First-principles data

Crystal & Symmetry & Functional & Incompressibility [GPa] & experiment \\
\hline
cubic Li2IrSb & F-43m, cubic & HSEsol & 116 & - \\
orthorhombic MgHg2Se2Te & Imm2, orthorhombic & PET-OMat-S (machine-learned potential) & 38 & - \\
MgZnPb2Br8 & C2/m & rVV10 & 20 & - \\
cubic LaNi4In & F-43m, cubic & HSE06 & 125 & - \\
KNaCaSn & F-43m & PET-MAD-S 1.6 (machine-learned potential) & 23 & - \\
monoclinic In2AlP2N & Cm, monoclinic & PET-OMat-S (machine-learned potential) & 81 & - \\
HfZrGe2O8 & Cm & HSE03 & 196 & - \\
cubic SrLaInSn & F-43m, cubic & BEEF-vdW & 36 & - \\
α-AlF3 & R-3c, rhombohedral & r2SCAN & 47 & bulk modulus 53.06 GPa (powder, 295 K, diamond-anvil X-ray diffraction) \\
YNiGe & P4/nmm & PBEsol & 100 & - \\
rhombohedral Hg7S2Se2Te3 & R3m, rhombohedral & PET-OMat-S (machine-learned potential) & 38 & - \\
ScPtAl & P-62m & PET-MAD-S 1.6 (machine-learned potential) & 112 & - \\